Calculated properties

| Crystal | Space group | experiment | Functional | Formation energy from the elements [eV/atom] |
|---|---|---|---|---|
| ZrSc2CaO6 | #146 | - | r2SCAN meta-GGA | -3.69 |
| CeSrN2 | #129 | - | r2SCAN meta-GGA | -1.35 |
| Ir3Rh2OsRu2 | #65 | - | DFT (PBE) | 0.01 |
| ScPt2CsTe6 | #162 | - | r²SCAN+rVV10 | -0.74 |
| ZnPtSc | #63 | - | r2SCAN meta-GGA | -1.01 |
| NbIBr3 | #71 | - | r²SCAN+rVV10 | -0.94 |
| ZrY2O4Te | #123 | - | r2SCAN meta-GGA | -3.36 |
| PaRbSe3 | #62 | - | r²SCAN+rVV10 | -1.59 |
| Ag3AsSe3 | #161 | formation enthalpy -101.8 kJ/mol (powder, 298 K, EMF with solid electrolyte) | r²SCAN+D4 | -0.13 |
| PdNiF4 | #65 | - | r²SCAN+U | -1.85 |
| LaOF (lanthanum oxide fluoride) | #216 | LaOF (R-3m): formation enthalpy -1211 kJ/mol (powder, 298 K, oxide melt drop solution calorimetry) | r2SCAN meta-GGA | -4.11 |
| Ga5MoEr | #123 | - | r2SCAN meta-GGA | -0.27 |
| Mo6ZnSe8 Chevrel phase | - | - | r2SCAN meta-GGA | -0.57 |
| NdKSiS4 | #4 | - | r2SCAN meta-GGA | -1.66 |
| Cu2PbO4 | #88 | - | r2SCAN meta-GGA | -0.85 |
| AlCrTiC | #187 | - | r2SCAN meta-GGA | -0.45 |